orthorhombic Bi2 Np1 (Cmce, no. 64) by DFT-r2SCAN → volume 31 Å³/atom
tetragonal Al8 Co1 Pt2 Ru5 (I4/mmm, no. 139), +1% biaxial strain in the (100) plane by DFT-r2SCAN → volume 13 Å³/atom
rhombohedral Cd3 Hg1 Se4 (R3m, no. 160) by PET-MAD-S 1.6 (machine-learned potential) → volume 29 Å³/atom
TaP (I41md), -2% uniaxial strain along [001] by PET-OMAD-S+D3(BJ) (machine-learned potential) → volume 15 Å³/atom
KInBiH (P3m1) by DFT-r2SCAN → volume 29 Å³/atom
Y2MnPd4As3 (P-4m2) by DFT-PBEsol → volume 18 Å³/atom
brannerite-type ZnV2O6 (C2/m) by DFT-PBEsol → volume 11 Å³/atom [measured: ZnV2O6 (C2): volume = 11.07 Å³/atom (diffraction)]
NaYbO2 (R-3m) by PET-OMat-S (machine-learned potential) → volume 13 Å³/atom
rock-salt LaN (Fm-3m), at 6 GPa by MACE-MPA-0 (machine-learned potential) → volume 18 Å³/atom [measured: LaN (Fm-3m) at ambient pressure: volume = 18.30 Å³/atom (diffraction)]
Nb4GaC2 (R-3m), +2% uniaxial strain along [11-20] by PET-MAD-S 1.6 (machine-learned potential) → volume 15 Å³/atom
alpha-Bi2O3 (P21/c), +3% biaxial strain in the (001) plane by SevenNet-l3i5 (machine-learned potential) → volume 18 Å³/atom [measured: unstrained Bi2O3 (P21/c): volume = 16.47 Å³/atom (diffraction)]
rhombohedral LaAlO3 by SCAN → volume 11 Å³/atom [measured: volume = 11.05 Å³/atom (diffraction)]
KLaNbTiO6 (F-43m) by MACE-MPA-0 (machine-learned potential) → volume 13 Å³/atom
TaV3Ir2Co4 (Pmn21) by SevenNet-0 (machine-learned potential) → volume 13 Å³/atom
cubic Ag1 Cu1 Ga1 Y1 (F-43m, no. 216) by DFT (LDA) → volume 17 Å³/atom
tetragonal Cd1 Ru3 Ta8 (P4/mmm, no. 123) by DFT-PBEsol → volume 17 Å³/atom
Cu2SrCaMg2Si2N6 (C2) by MACE-MPA-0+D3(BJ) (machine-learned potential) → volume 12 Å³/atom
monoclinic Bi1 S2 Sb3 Se2 Te2 (Cm, no. 8) by r²SCAN+D3(BJ) → volume 29 Å³/atom
Sr2AgBi (P4/mmm), P4/mmm order with 33% unlike pairs by DFT-PBEsol → volume 31 Å³/atom
orthorhombic Ga2 Pd3 Sn1 Sr3 (Imm2, no. 44) by DFT-r2SCAN → volume 23 Å³/atom
Pt2S3Te (P-1), at 1 GPa by SevenNet-l3i5 (machine-learned potential) (remark: doubtful: it relaxed to a cell whose proportions differ from the given one's by over 8%) → volume 22 Å³/atom
cubic TiS2 (Fd-3m), -1% biaxial strain in the (110) plane by GFN1-xTB (tight binding) → volume 19 Å³/atom [measured: unstrained TiS2 (C2/m): volume = 39.12 Å³/atom (diffraction)]
rhombohedral Ca6 Eu1 (R-3, no. 148) by PET-OMat-S (machine-learned potential) → volume 42 Å³/atom
monoclinic Mg1 Sb4 Sr4 Zn1 (Cm, no. 8), -0.75% biaxial strain in the (001) plane by DFT-PBEsol → volume 32 Å³/atom